Q: What does HSE give for tetragonal PbCsCl3?
A: The theoretical min. direct gap is 2.94 eV.

Task: estimate the HSE result for Cd3PCl3 (space group P-3m1).
Answer: theoretical min. direct gap 3.06 eV

Task: estimate the HSE result for Ca5As3H (space group P63/mcm).
Answer: theoretical min. direct gap 1.16 eV, density 3.43 g/cc and energy relative to the most stable decomposition products -25 meV atom⁻¹

Task: estimate the HSE result for LiCN (space group Pnma).
Answer: theoretical min. direct gap 7.32 eV

Task: estimate the HSE result for InSnSbO6 (space group P312).
Answer: theoretical min. direct gap 3.09 eV

Task: estimate the HSE result for monoclinic ordered ZrSe1.5S1.5 (space group Pm).
Answer: theoretical min. direct gap 1.34 eV

Task: estimate the HSE result for monoclinic KSbTe2 (space group C2/c).
Answer: theoretical min. direct gap 1.42 eV

Task: estimate the HSE result for tetragonal K2PdC4N4 (space group I41/amd).
Answer: theoretical min. direct gap 5.81 eV, density 2.23 g/cc and energy relative to the most stable decomposition products 86 meV atom⁻¹

Task: estimate the HSE result for cubic InIrCaH6 (space group F-43m).
Answer: theoretical min. direct gap 1.16 eV

Q: What does r²SCAN give for orthorhombic ThGeO4 (space group Ama2) (treated as non-magnetic)?
A: The theoretical min. direct gap is 4.74 eV.

Q: What does DFT-LDA give for trigonal CuThLiP2 (space group P3m1)?
A: The theoretical min. direct gap is 0.78 eV and the theoretical band gap including spin-orbit coupling is 0.41 eV.

Q: What does HSE give for tetragonal ordered CuI0.5Br0.5 (space group P-4m2)?
A: The theoretical min. direct gap is 2.33 eV.

Task: estimate the HSE result for trigonal LiGe2Cl3 (space group P-3m1).
Answer: theoretical min. direct gap 1.22 eV

Q: What does r²SCAN give for monoclinic VTaBaO6 (space group Pc)?
A: The theoretical min. direct gap is 2.72 eV.

Task: estimate the HSE result for rhombohedral ZnK4P2 (space group R-3m).
Answer: theoretical min. direct gap 1.76 eV

Task: estimate the HSE result for monoclinic ZrGe2O6 (space group C2).
Answer: theoretical min. direct gap 6.11 eV

Q: What does r²SCAN give for hexagonal MgB2N2 (space group P63/mmc)?
A: The theoretical min. direct gap is 4.83 eV.

Q: What does HSE give for hexagonal Al2SrP2 (space group P63/mmc)?
A: The theoretical min. direct gap is 2.04 eV.

Q: What does HSE give for NaAsF6 (space group Fm-3m)?
A: The theoretical min. direct gap is 8.11 eV.

Task: estimate the HSE result for rhombohedral Ba2TiO6Te (space group R3m).
Answer: theoretical min. direct gap 4.14 eV, density 5.94 g/cc and energy relative to the most stable decomposition products 114 meV atom⁻¹

Q: What does HSE give for monoclinic Cu4Dy4K2S9 (space group C2/m) (remark: 4f levels left out)?
A: The theoretical min. direct gap is 1.99 eV.

Task: estimate the HSE result for GaBN2 (space group I-42d).
Answer: theoretical min. direct gap 4.23 eV, density 5.49 g/cc and energy relative to the most stable decomposition products 236 meV atom⁻¹

Task: estimate the HSE result for Pb2(BO3)F (space group P321).
Answer: theoretical min. direct gap 4.68 eV

Q: What does HSE give for tetragonal YOBr (space group P4/nmm)?
A: The theoretical min. direct gap is 5.61 eV.

Q: What does vdW-DF-cx give for zavaritskite (BiOF) (space group P4/nmm)?
A: The theoretical min. direct gap is 3.24 eV.
In the lab, BiOF (P4/nmm) shows a band gap of 3.6 eV (approximate value).

Task: estimate the HSE result for IrPS (space group P213).
Answer: theoretical min. direct gap 3.18 eV

Q: What does HSE give for monoclinic VSr2N3 (space group C2/c)?
A: The theoretical min. direct gap is 2.55 eV.

Task: estimate the r²SCAN result for monoclinic Ca2LiSiN3 (space group C2/m).
Answer: theoretical min. direct gap 3.20 eV

Q: What does HSE give for trigonal MgSb2O6 (space group P312)?
A: The theoretical min. direct gap is 2.77 eV, the density is 6.25 g/cc and the energy relative to the most stable decomposition products is 115 meV atom⁻¹.
Experimentally, MgSb2O6 (P42/mnm) has an optical gap of 4.3 eV (powder, optical). Experimentally, MgSb2O6 (bystromite, P42/mnm) has a density of 5.7 g/cm³.

Task: estimate the HSE result for Bi(HCO2)3 (space group R3m).
Answer: theoretical min. direct gap 5.74 eV and theoretical band gap including spin-orbit coupling 3.98 eV

Task: estimate the r²SCAN+rVV10 result for KAsH2 (space group P21/m).
Answer: theoretical min. direct gap 2.41 eV

Q: What does HSE give for monoclinic Ga3TlO6 (space group Cm)?
A: The theoretical min. direct gap is 2.67 eV, the density is 7.17 g/cc and the energy relative to the most stable decomposition products is 56 meV atom⁻¹.